Simulation summary

compound  space group  system  functional  remark  result  expt.
Cs2NaZnF6  Fm-3m, no. 225  +1% isotropic strain within the (111) plane  r2SCAN  doubtful: the average over energy may be far from the value at the Fermi level itself, and can even change the other way  average DOS within approximately ±0.2 eV of the Fermi level 0.912 states/eV per atom  -
CuOF  C2/m, no. 12  fixed AgOF cell  HSE06  -  magnetic moment per atom 0.33 μ_B/atom  -
Pd2Ni2SnGe  C2/m, no. 12  -  r2SCAN  -  mean atomic volume 14.7 Å³/atom  -
In5Al3N4As4  R3m, no. 160  -  WC  -  average DOS within approximately ±0.4 eV of the Fermi level 0.076 states/eV per atom  -
Li2BaSiO4  I-42m  on the lattice of Li2BaGeO4  HSE06  -  computed minimum vertical band gap 6.283 eV; direction-averaged hole mass mh (harmonic mean) 1.306 m₀  -
TaAu2  Immm, no. 71  -  HSE06  -  B0 207 GPa  -
BaMnNiAs2  I-4m2, no. 119  parallel spins  PBEsol  -  average DOS within approximately ±0.4 eV of the Fermi level 0.743 states/eV per atom; spin polarization P close to the Fermi level 20.47 %; largest single-site spin moment (m_max) 2.738 μ_B  -
VRuMn2  P4/mmm  -  r²SCAN+SOC  not the ground state; doubtful  magnetic moment per atom 1.15 μ_B/atom  -
PdIn3Bi3  I4mm, no. 107  -  HSE06  -  enthalpy of formation -0.10 eV/atom  -
CrV3P4  Pm, no. 6  -  PET-MAD-S 1.6 (machine-learned potential)  -  mean atomic volume 12.9 Å³/atom  -
CaCoIn  Pnma, no. 62  -  r²SCAN+SOC  -  average DOS within approximately ±0.4 eV of the Fermi level 0.988 states/eV per atom  -
ZrTiSSe3  Pm, no. 6  uniaxially strained by +1.5% along [001], zero transverse strain  rev-vdW-DF2  -  average DOS within approximately ±0.2 eV of the Fermi level 0.169 states/eV per atom; strain energy 1.597 meV/atom; uniaxial stress σ (positive in tension) 1.644 GPa  -
TiSSe  C2, no. 5  ordered C2 structure  HSE06  doubtful: it includes the strain energy of another functional's geometry  ΔE relative to the I212121 configuration 0.388 meV/atom  -
polydymite (trinickel tetrasulfide)  -  -  LDA  -  average DOS within approximately ±0.4 eV of the Fermi level 0.625 states/eV per atom  -
HfNbMnFe  F-43m, no. 216  -  PBEsol  -  enthalpy of formation -0.21 eV/atom  -
Ca2GdIr2Ga7  R-3m  -  PBE+U  -  lattice parameter a 5.547 Å; c-axis length 26.25 Å  -
LiHg2TlTe4  I-42m, no. 121  -  r2SCAN  -  elastic stiffness constant C13 26.03 GPa; elastic stiffness constant C33 41.42 GPa; elastic stiffness constant C44 16.80 GPa; isotropic Poisson ratio (VRH) 0.329; polycrystalline longitudinal elastic wave velocity vl 2.632 km s⁻¹; aggregate shear-wave velocity VS 1.329 km s⁻¹  -
PdAuCu3  C2/c, no. 15  sheared by +4.5% between the [010] and [100] axes  LDA  -  average DOS within approximately ±0.2 eV of the Fermi level 0.303 states/eV per atom  -
Cr2TeO6  P42/mnm  spins ferromagnetic  PBEsol  -  largest single-site spin moment (m_max) 2.366 μ_B  Cr2TeO6 (P42/mnm): ordered moment 2.45 μB (powder, for Cr, 4.2 K, neutron diffraction)
Cu3AsSe4  Pm, no. 6  -  PET-OMat-S (machine-learned potential)  without LO-TO splitting  highest optical phonon frequency at Γ 212 1/cm  -
C4H12Br6O4Ta2  P-1, no. 2  pressure: 1 GPa  r²SCAN+D3(BJ)-ATM+SOC  -  mean atomic volume 13.8 Å³/atom  C4H12Br6O4Ta2 (P-1) at ambient pressure: volume 14.38 Å³/atom (100 K, diffraction)
Sr2PtNiO6  R-3  -1.5% biaxial strain in the (11-20) plane, other dimensions held  r2SCAN  -  nearest-neighbor distance averaged over all atoms 2.019 Å; shortest O–neighbor distance in the first coordination shell 1.903 Å; first-shell O bond distance (max.) 2.009 Å  -
YAgCd  C2/m, no. 12  -  r2SCAN  doubtful: it relaxed to a cell whose proportions differ from the given one's by over 8%  average DOS within approximately ±0.2 eV of the Fermi level 0.583 states/eV per atom; shear modulus (VRH average) 16.54 GPa; modulus of elasticity (Hill average) 45.90 GPa; isotropic Poisson ratio (VRH) 0.388; polycrystalline longitudinal elastic wave velocity vl 3.483 km s⁻¹; aggregate shear-wave velocity VS 1.492 km s⁻¹  -
ordered Mg0.25Cd0.75O  Pmmm, no. 47  +1.5% isotropic strain within the (001) plane  HSE12s  -  computed minimum vertical band gap 1.619 eV  -
In6Al2O  Fm-3m, no. 225  -  r2SCAN  without LO-TO splitting  highest optical phonon frequency at Γ 201 1/cm  -
AlB2-type ScB2  P6/mmm  -  RPA@r²SCAN  -  enthalpy of formation -0.88 eV/atom  formation enthalpy -63.3 kcal/mol (298 K)
Mn3Ir  I4/mmm, no. 139  -  PBEsol  -  spin polarization P close to the Fermi level 7.48 %  -
UTi2  Fd-3m, no. 227  -  HSE06  doubtful: it includes the strain energy of another functional's geometry  enthalpy of formation 0.46 eV/atom  -
lead thiosilicate  P2_1/m, no. 11  -  PBEsol  -  CBM effective mass 0.33 m₀  -
Hf2SnS4Se2  P3m1  at 1 GPa  r²SCAN+D3(BJ)  -  direction-averaged hole mass mh (harmonic mean) 0.343 m₀  -
MnSb4  Fmmm, no. 69  -  PBEsol+DMFT  -  maximum long-time d-shell magnetic moment in the paramagnetic phase 2.825 μ_B; largest instantaneous d-shell moment m_inst 3.120 μ_B  -
ScTiRu6B  P4_2/mmc, no. 131  -  LAK  doubtful: it includes the strain energy of another functional's geometry  ΔE relative to the F-43m configuration -15.23 meV/atom  -